compound & symmetry & system & functional & remark & average volume per atom [Å^3/atom] & lab value \\
\hline
PZT 50/50 (Pb$_2$ZrTiO$_6$) & P4mm & (001) in-plane biaxial strain of +1.6% & GGA-PBEsol & - & 13.6 & - \\
BiTe$_4$V & Cmmm & at p = 0.5 GPa & SevenNet-l3i5 (machine-learned potential) & - & 33.8 & - \\
Ag2CuAl & P-6m2 & at 4 GPa & GGA-PBEsol & - & 14.6 & - \\
rock-salt lanthanum nitride & - & - & PBE+D4 & - & 18.5 & volume 18.62 Å³/atom (diffraction) \\
In2SbBi & R3m & +1.6% biaxial strain in the (0001) plane & PET-OMAD-S (machine-learned potential) & - & 37.0 & - \\
MgNbO$_6$Ta & P4$_2$nm & (001) in-plane biaxial strain of +0.75% & GGA-PBEsol & - & 11.5 & - \\
L10 CoPt & - & - & SevenNet-0 (machine-learned potential) & - & 13.6 & volume 13.34 Å³/atom (diffraction) \\
Ge$_3$Si$_5$ & Amm2 & (100) in-plane biaxial strain of -1% & GGA-PBE & - & 21.3 & - \\
CrN$_6$Nb$_2$Ta$_2$W & P$\bar{6}$ & - & GGA-PBE & doubtful & 11.0 & - \\
SiGe & Ama2 & +0.8% uniaxial strain along [100] & Tersoff (force field) & - & 21.4 & - \\
α-MgCl2 & R-3m & - & PBE+D3(BJ) & - & 22.0 & volume 21.88 Å³/atom (diffraction) \\
Na$_2$NbO$_6$Ta & Fm$\bar{3}$m & at p = 2.5 GPa & PET-OMAD-S (machine-learned potential) & - & 12.1 & - \\
SeTeZn$_2$ & Cm & - & PBE+D3(BJ) & - & 25.7 & - \\
As$_2$In$_3$Sb & P3m1 & - & GGA-PBEsol & - & 30.3 & - \\
B$_2$NbTa & Amm2 & - & PET-OMAD-S (machine-learned potential) & - & 11.2 & - \\
O$_5$PbW & I4mm & - & CHGNet 0.3.0 (machine-learned potential) & - & 20.3 & - \\